formula  space group  system  functional  remark  highest phonon wavenumber at q = 0 (without LO–TO splitting) [cm^-1]  lab value
Ni₆Pt₂Co  C2/m  -  EAM (force field)  without LO-TO splitting  282  -
Cd7S2SeTe4  R3m  -  SevenNet-l3i5 (machine-learned potential)  without LO-TO splitting  180  -
Al₄MgCa  F-43m  -  MACE-MPA-0 (machine-learned potential)  without LO-TO splitting  280  -
C₃H₅N₅  P2₁/c  external pressure of 1 GPa  rVV10  without LO-TO splitting  3179  -
In₃Mg₂  R-3m  -  SevenNet-0 (machine-learned potential)  without LO-TO splitting  199  -
TlLaS₂  R-3m  -  MACE-MPA-0 (machine-learned potential)  without LO-TO splitting  235  -
H₃CdSBr₃  P1  -  PET-MAD-S 1.6+D3(BJ) (machine-learned potential)  without LO-TO splitting  2264  -
Ga₂La  P6/mmm  -  AM05  without LO-TO splitting  247  -
AmOCl  -  two-dimensional structure  DFT-PBEsol  without LO-TO splitting  485  -
rock-salt InP  Fm-3m  -  PET-OMAD-S (machine-learned potential)  without LO-TO splitting  172  InP (zinc blende (B3), F-43m): highest zone-centre phonon 306.9 cm⁻¹ (confocal micro-Raman)
Fe₃Mg₂Ge  R-3m  -  PET-OMat-S (machine-learned potential)  without LO-TO splitting  315  -
C₄H₈N₁₀O₈  P-1  external pressure of 3 GPa  r²SCAN+D3(BJ)  without LO-TO splitting  3481  -
Al₃Sb₂Se  Immm  -  DFT-PBEsol  without LO-TO splitting  251  -
ZnPb₃Se₂Te₂  R-3m  -  GFN1-xTB (tight binding)  without LO-TO splitting  171  -
Al₃Ga₂NSb₄  R3m  -  SevenNet-l3i5 (machine-learned potential)  without LO-TO splitting  564  -
CuInBaTe₂Se  Cmc2₁  -  PET-OMat-S (machine-learned potential)  without LO-TO splitting  162  -